DFT results

According to r2SCAN+D3(BJ), CdI2-type CoO2 has a V/N of 10 Å^3/atom. As measured, CoO2 (Cm) has a volume of 10.12 Å³/atom (diffraction).
According to HSE06@PBE, an orthorhombic S1 Se1 Sn1(110) slab in Imma (8.0 Å slab) has a calculated direct band gap of 1.505 eV.
At the DFT-PBEsol level, cubic Au1 Be1 in P213 shows a lattice constant a of 4.660 Å. Experimentally, Au1 Be1 (P213) has a = 4.67 Å (β, FeSi type (B20)).
At the DFT (r2SCAN) level, an orthorhombic Ge2 Ti1(010) slab in Immm (8.8 Å slab) shows a calculated E_g of 0.0 eV. Experimentally, bulk Ge2 Ti1 (Fddd) has a band gap of 0 eV (metallic, no gap).
At the DFT-PBE level, a double perovskite MgLa2TiO6(010) slab (11.1 Å slab) shows a calculated E_g of 3.0 eV.
According to DFT (r2SCAN), hexagonal GeO2 has a V/N of 14 Å^3/atom. Experiment gives GeO2 (P3221) a volume of 13.53 Å³/atom (diffraction).
According to WC, a (110) slab of Br6 Cs2 Pt1 (around 8 Å in thickness) has an E_vac − E_VBM of 6.4 eV.
According to DFT-PBE, an orthorhombic As1 Nb2 P1(010) slab in Imm2 (3.4 Å slab) has an average nearest-neighbor distance ⟨d_NN⟩ of 2.450 Å, a film thickness measured between the outermost atomic centers of 4.817 Å and a closest atom–atom distance of 2.411 Å.
At the r2SCAN+D3(BJ) level, a neutral S interstitial in Mo4S3Se5 in P3m1 (36-atom cell) shows a displacement d_max of the most displaced host atom of 1.514 Å.
At the DFT-PBE level, monoclinic Ge1 Si3 in C2/m shows a calculated largest eigenvalue gap in the neighborhood of the Fermi level of 0.625 eV and a calculated HOMO-LUMO energy gap ΔE_HL of 0.625 eV.
According to DFT (LDA), rhombohedral MoS2 has a reciprocal of the direction-averaged inverse hole effective mass of 0.660 mₑ. As measured, MoS2 (2H, P63/mmc) has a hole mass of 0.8 m_e (in the basal plane, 20 K, ARPES).
At the DFT-PBE level, Mn replacing Co in orthorhombic Co1 Ni1 Si4 in Pmmn (substituted fraction x = 1/4) shows an average DOS within approximately ±0.4 eV of the Fermi level of 0.311 states/eV per atom.
At the DFT-PBE level, tetragonal Al5 Cu1 Mo1 W1 in P4/mmm shows a lattice constant a of 3.787 Å and a unit-cell parameter c of 8.245 Å.
At the DFT-PBE level, rhombohedral Li2 Nb1 O6 Ta1 in R-3 (remark: without LO-TO splitting) shows a highest-frequency Γ mode without LO–TO splitting of 868 1/cm.
According to DFT-PBE, an orthorhombic As1 Ga2 In1 P2(100) slab in Imm2 (8.1 Å slab) has a γ_surf of 0.6 J m-2.
At the DFT (r2SCAN) level, orthorhombic Ge1 Mg1 O6 Sn4 in Pmm2 (remark: doubtful: it includes the strain energy of another functional's geometry) shows a mixing enthalpy with respect to Pmm2 MgSn5O6 and Pmm2 MgGe5O6 of 8.391 meV/atom.
According to DFT-PBEsol, rhombohedral Li1 Na1 O6 Ta2 in R3 (remark: doubtful) has a conduction-band effective mass of 0.84 mₑ.
At the WC level, the (001) surface of TiAl4 in Immm (21.1 Å film) shows an E_vac − E_F of 4.6 eV.
According to DFT (LDA), a neutral Sn-on-Pb antisite defect in rhombohedral Pb1 Sn1 Te2 in R-3m (relative to the pure elements, supercell of 28 atoms) (remark: doubtful) has a formation enthalpy of 0.3 eV.
According to r2SCAN+rVV10, Pd replacing Ti in TiO2-II in Pbcn (substituted fraction x = 1/8) has a calculated largest eigenvalue gap in the neighborhood of the Fermi level of 1.497 eV and a calculated HOMO-LUMO energy gap ΔE_HL of 1.497 eV. As measured, TiO2 (Pbcn) has a band gap of 3.18 eV (powder, nanostructure, valence-loss EELS and UV-VIS diffuse reflectance).
At the HSE06@PBE level, a sheet of HfS2 shows a calculated largest eigenvalue gap in the neighborhood of the Fermi level of 2.045 eV and a calculated HOMO-LUMO energy gap ΔE_HL of 2.045 eV.
At the DFT-PBE level, the (10-10) surface of AgNiSn2 in P-3m1 (10.8 Å film) (remark: doubtful: the k-mesh, or the interpolation on it, may be too coarse) shows an average DOS within approximately ±0.2 eV of the Fermi level of 0.632 states/eV per atom.
According to DFT (LDA), Cd replacing Au in cubic Au1 Ir1 Ti6 in Pm-3 (substituted fraction x = 1/4) has an average DOS within approximately ±0.4 eV of the Fermi level of 1.202 states/eV per atom.
According to DFT (r2SCAN), Ni has a net magnetic moment μ of 0.7 μB/atom. In the lab, Ni (Fm-3m) shows a saturation moment per atom of 0.6 μB (fcc).
At the DFT-PBEsol level, a neutral vacancy on the N sublattice (next to 3 Al and 3 Sc) in rhombohedral Al2 In1 N5 Sc2 in R-3m (calculated in a cell of 40 atoms) shows a mean outward displacement of first-shell atoms from the defect site of 0.059 Å and a displacement d_max of the most displaced host atom of 0.079 Å.
At the DFT (r2SCAN) level, Cd replacing In in orthorhombic As1 Ga1 In2 Sb2 in Imm2 (doped with 10% cadmium) shows a calculated HOMO-LUMO energy gap ΔE_HL of 0.000 eV.
According to DFT-PBEsol, Ni replacing Fe (site 2 of 2) in tetragonal Fe6 Pd1 Pt1 in P4/mmm (substituted fraction x = 1/24) has an average DOS within approximately ±0.4 eV of the Fermi level of 1.089 states/eV per atom, a spin polarization near E_F of -40.35 %, a total spin magnetic moment of the cell of 64.39 Bohr magnetons and a largest local spin magnetic moment μ_spin of 2.700 Bohr magnetons.
According to DFT-PBE, neutral interstitial N in orthorhombic N4 Ti3 Zr1 in Cmmm (relative to the pure elements, supercell of 32 atoms) has a formation enthalpy of 3.3 eV.
According to PBE+D3(BJ), an ultrathin sheet of monoclinic Mo1 Te4 W1 in Cm (4-layer) (remark: doubtful) has an electron affinity χ of 3.9 eV.
At the DFT (LDA) level, tetragonal Co1 Ni1 Si2 Ti1 in I-4m2 (remark: doubtful: it includes the strain energy of another functional's geometry) shows an enthalpy of formation of -0.7 eV per atom.
At the PBE+D3(BJ) level, Li3Al2GaS6 in C2 shows a reciprocal of the direction-averaged inverse hole effective mass of 0.568 mₑ, a Hill shear modulus of 20.77 GPa, a Young's modulus (Voigt–Reuss–Hill average) of 50.23 GPa, an ω_max(Γ) of the simulation cell of 546.6 1/cm and a mixing enthalpy with respect to P-4m2 LiAlS2 and P-4m2 LiGaS2 of 1.257 meV/atom.
At the DFT-PBE level, orthorhombic Cd1 Pb1 Te2 in Pmn21 shows a lattice constant a of 4.678 Å, a cell parameter along the b axis of 12.16 Å, a unit-cell parameter c of 4.899 Å, a calculated density of 6.850 g cm⁻³, an average nearest-neighbor distance ⟨d_NN⟩ of 2.950 Å and a closest atom–atom distance of 2.850 Å.